{"formula": "RbK4CuO2S", "sg": "P4/mmm", "xc": "HSE06", "theoretical E_gap [eV]": 2.66}
{"formula": "CoZn", "sg": "#221", "xc": "MACE-MPA-0 (machine-learned potential)", "ΔH_f [eV atom⁻¹]": 0.03}
{"formula": "Y4AsS3", "sg": "#139", "xc": "r2SCAN+SOC", "D(E) averaged from about 0.2 eV below to about 0.2 eV above E_F [states/eV per atom]": 0.393}
{"formula": "indium phosphide (InP)", "case": "+3.6% shear, axes [001] and [110]", "xc": "r2SCAN", "remark": "without LO-TO splitting", "maximum zone-center phonon frequency (no LO-TO splitting) [cm-1]": 299, "expt.": "unstrained InP (zinc blende (B3), F-43m): highest zone-centre phonon 306.9 cm⁻¹ (confocal micro-Raman)"}
{"formula": "Cu3Au-type TaIr3", "xc": "PBEsol", "D(E) averaged from about 0.2 eV below to about 0.2 eV above E_F [states/eV per atom]": 0.361, "average electron speed at the Fermi level [10⁵ m/s]": 6.129}
{"formula": "CsMgAgS2", "sg": "#67", "xc": "r2SCAN+D3(BJ)-ATM+SOC", "atomic volume [Å³ per atom]": 27.0}
{"formula": "L21 ZrPd2Al", "xc": "PET-OMat-S (machine-learned potential)", "atomic volume [Å³ per atom]": 16.8}
{"formula": "SrCd2P2", "sg": "P-3m1", "xc": "r2SCAN-L", "atomic volume [Å³ per atom]": 24.1}
{"formula": "WAg5", "sg": "R32", "xc": "SevenNet-0 (machine-learned potential)", "B_0 [GPa]": 108}
{"formula": "Y4AgZn", "sg": "#123", "xc": "PBEsol", "remark": "without LO-TO splitting", "maximum zone-center phonon frequency (no LO-TO splitting) [cm-1]": 145}
{"formula": "CsMgSbBr6", "sg": "P312", "xc": "BEEF-vdW", "remark": "without LO-TO splitting", "maximum zone-center phonon frequency (no LO-TO splitting) [cm-1]": 233}
{"formula": "NaBrCl2", "sg": "#166", "xc": "PET-MAD-S 1.6 (machine-learned potential)", "remark": "doubtful: it relaxed to a cell whose proportions differ from the given one's by over 8%", "elastic modulus C11 [GPa]": -0.91, "elastic modulus C12 [GPa]": 30.66, "elastic modulus C13 [GPa]": 17.11, "elastic modulus C33 [GPa]": 31.73, "elastic modulus C44 [GPa]": 3.51}
{"formula": "MoGaOI4", "sg": "#5", "xc": "rVV10", "calculated density [g/cc]": 5.357, "avg. NN distance r_NN [Å]": 2.625, "lattice parameter a [Å]": 14.40, "lattice parameter b [Å]": 3.830, "c-axis length [Å]": 8.098, "conventional-cell β [degrees]": 106.8}
{"formula": "Mg2Cu3P", "sg": "R-3m", "case": "on the lattice of Mg2Cu3As", "xc": "HSE06", "D(E) averaged from about 0.2 eV below to about 0.2 eV above E_F [states/eV per atom]": 0.257}
{"formula": "HfPt2Au", "sg": "#123", "case": "in the HfPt2Ni lattice", "xc": "GAM", "theoretical E_gap [eV]": 0.00}
{"formula": "Rb2TiCl4Br2", "sg": "#139", "case": "+2.4% equibiaxial strain in (001)", "xc": "LDA", "theoretical E_gap [eV]": 1.49}
{"formula": "Li4Sr3SnGeN6", "sg": "#8", "xc": "PBEsol", "atomic volume [Å³ per atom]": 13.5}
{"formula": "ErFe2Si2", "sg": "#139", "xc": "MS-B86bl", "net spin moment [μ_B/atom]": 0.82}
{"formula": "beryllium oxide (BeO)", "sg": "#136", "case": "+2% equibiaxial strain in (110)", "xc": "PBEsol on HSE06 bands + spin-orbit coupling", "directionally averaged electron mobility at 300 K [cm²/Vs]": 425.8, "electron mobility μ_n (avg. in strained plane, T = 300 K) [cm²/Vs]": 440.0, "electron drift mobility at 300 K, perpendicular to the strain plane [cm²/Vs]": 397.2}
{"formula": "MgTiRhGa", "sg": "#216", "xc": "PBEsol", "elastic modulus C44 [GPa]": 101.7, "Poisson's ratio (Voigt–Reuss–Hill average)": 0.335}
{"formula": "Al3N2Sb", "sg": "P3m1", "case": "on the lattice of Al3N2As", "xc": "HSE06", "theoretical E_gap [eV]": 0.00}
{"formula": "WNi4", "sg": "#87", "case": "uniaxial strain ε = +2% along [100]", "xc": "HSE06", "theoretical E_gap [eV]": 0.00}
{"formula": "ordered Ge0.375Si0.625", "sg": "#115", "case": "+1.2% equibiaxial strain in (110)", "xc": "PET-OMat-S (machine-learned potential)", "strain energy [meV atom⁻¹]": 2.614, "average in-plane normal stress (+ tensile, − compressive) [GPa]": 1.633}
{"formula": "AgGaBr4", "sg": "C2", "xc": "PBEsol", "highest Gamma-point phonon wavenumber of the calculated cell [cm-1]": 273.2}
{"formula": "In2AlNAs2", "sg": "Cm", "xc": "vdW-DF3-opt2", "atomic volume [Å³ per atom]": 21.8}
{"formula": "BaPbNb2N2O4", "sg": "#107", "xc": "PBEsol", "remark": "doubtful", "electron effective mass m* [m0]": 0.53}
{"formula": "AgAuZnSiTe4", "sg": "I-4", "xc": "r2SCAN", "ΔH_f [eV atom⁻¹]": -0.16}
{"formula": "Lu5N4", "sg": "#166", "xc": "optB88-vdW", "remark": "doubtful: it includes the strain energy of another functional's geometry", "ΔH_f [eV atom⁻¹]": -1.86}
{"formula": "Hf3Pt2SSe9", "sg": "#156", "case": "uniaxial strain ε = +0.5% along [1-100]", "xc": "RS-DDH+SOC", "theoretical E_gap [eV]": 0.55}
{"formula": "TaCo2Al", "sg": "#225", "case": "-2.25% equibiaxial strain in (001)", "xc": "HSE06", "D(E) averaged from about 0.2 eV below to about 0.2 eV above E_F [states/eV per atom]": 0.141, "spin polarisation near the Fermi level [%]": 97.43, "max. atomic spin moment m_s [μ_B]": 1.346, "strain energy [meV atom⁻¹]": 15.13, "average in-plane normal stress (+ tensile, − compressive) [GPa]": -8.193, "expt.": "unstrained TaCo2Al (Fm-3m): ordered moment 0.75 μB (for Co)"}
{"formula": "ordered In0.6Ga0.4P", "sg": "#44", "xc": "PBEsol", "theoretical E_gap [eV]": 0.85}
{"formula": "Sr2SeH2", "sg": "I4/mmm", "xc": "PET-MAD-S 1.6+D3(BJ) (machine-learned potential)", "atomic volume [Å³ per atom]": 19.8}